compound & space group & case & lab value & functional & remark & top optical phonon [cm⁻¹] \\
\hline
FeCo2S4 & C2/m & - & - & r2SCAN & doubtful: it relaxed to a cell whose proportions differ from the given one's by over 8%; without LO-TO splitting & 392 \\
BaRhO$_6$Br & No. 149 & - & - & PBEsol & without LO-TO splitting & 673 \\
CaMgPH & No. 166 & - & - & MACE-MPA-0+D3(BJ) (machine-learned potential) & without LO-TO splitting & 1136 \\
Mg-Zr-In compound MgZr$_4$In$_5$ & No. 123 & - & - & PBEsol & without LO-TO splitting & 200 \\
Mn-Fe-Pt-Co compound MnFe$_4$Pt$_3$Co$_4$ & No. 47 & - & - & MACE-MPA-0 (machine-learned potential) & without LO-TO splitting & 234 \\
CsNaMgPb & Ama2 & - & - & PET-MAD-S 1.6 (machine-learned potential) & without LO-TO splitting & 290 \\
Hf$_3$Si$_2$O$_{10}$ & No. 166 & - & - & PET-OMat-S (machine-learned potential) & without LO-TO splitting & 766 \\
C$_{10}$H$_8$Br$_2$Fe & No. 4 & at a pressure of 4 GPa & C10H8Br2Fe (P21) at ambient pressure: highest zone-centre phonon 3110 cm⁻¹ (powder, 295 K, FTIR in KBr pellet) & rVV10 & without LO-TO splitting & 3204 \\
Sr-Pd-Zn-Pb compound Sr$_2$Pd$_4$ZnPb$_3$ & No. 115 & - & - & HSE06 & without LO-TO splitting & 172 \\
NiAuPd3In & P-6m2 & - & - & PET-OMat-S (machine-learned potential) & without LO-TO splitting & 207 \\
C$_4$H$_4$N$_8$O$_2$ & No. 14 & at a pressure of 1.5 GPa & - & r2SCAN+D3(BJ) & without LO-TO splitting & 3379 \\
inverse perovskite LiBaH$_3$ & - & - & - & PBEsol+D3(BJ) & without LO-TO splitting & 959 \\
Pd-Pt compound Pd$_2$Pt$_{13}$ & No. 2 & - & - & PET-OMat-S (machine-learned potential) & without LO-TO splitting & 186 \\
HgZnSSe & No. 160 & ε$_{biax}$ = -3% in the (0001) plane & - & LDA & without LO-TO splitting & 292 \\
In$_2$CF$_2$ & No. 166 & - & - & SevenNet-l3i5+D3(BJ) (machine-learned potential) & without LO-TO splitting & 373 \\
titanium tungsten silicide TiWSi$_4$ & No. 129 & - & - & MACE-MPA-0 (machine-learned potential) & without LO-TO splitting & 401 \\
magnesium silver gallium selenide MgAgGaSe$_3$ & No. 8 & - & - & PBEsol & without LO-TO splitting & 296 \\
zirconium vanadium nickel germanide ZrVNi$_2$Ge$_4$ & No. 99 & - & - & SevenNet-l3i5 (machine-learned potential) & without LO-TO splitting & 281 \\
Mg2ZnSnSe4 & Pmm2 & - & - & PBEsol & without LO-TO splitting & 248 \\
Hf$_5$C$_4$As & No. 71 & - & - & MACE-MPA-0 (machine-learned potential) & without LO-TO splitting & 596 \\
CdHg2S2Se & R3m & - & - & Stillinger-Weber (force field) & without LO-TO splitting & 347 \\
iron platinum silicide FePtSi & No. 194 & - & - & r2SCAN & without LO-TO splitting & 319 \\
strontium lanthanum tin oxide SrLa$_2$SnO$_6$ & No. 148 & - & - & WC & without LO-TO splitting & 605 \\
zirconium molybdenum phosphide ZrMo$_6$P$_4$ & No. 187 & - & - & SevenNet-0 (machine-learned potential) & without LO-TO splitting & 349 \\
lanthanum nickel vanadium oxide La$_2$NiVO$_6$ & No. 148 & - & - & CHGNet 0.3.0 (machine-learned potential) & not the ground state; without LO-TO splitting & 565 \\
Mo5Re & C2/m & - & - & MACE-MPA-0 (machine-learned potential) & without LO-TO splitting & 228 \\
hexagonal K$_3$Bi & No. 194 & at a pressure of 4 GPa & - & PET-OMAD-S+D3(BJ) (machine-learned potential) & without LO-TO splitting & 183 \\
silver rhenium chloride Ag$_2$ReCl$_6$ & No. 225 & - & - & PBEsol & without LO-TO splitting & 380 \\
Ba2HgMoO6 & Fm-3m & - & - & PBEsol & without LO-TO splitting & 800 \\
Cs-Mg-Pb compound Cs$_2$MgPb & No. 63 & - & - & SOGGA & without LO-TO splitting & 276 \\
Fe-Ni compound FeNi$_7$ & No. 187 & - & - & LDA & without LO-TO splitting & 319 \\
vanadium cobalt selenide V$_4$CoSe$_8$ & No. 12 & - & - & PET-OMat-S (machine-learned potential) & without LO-TO splitting & 333 \\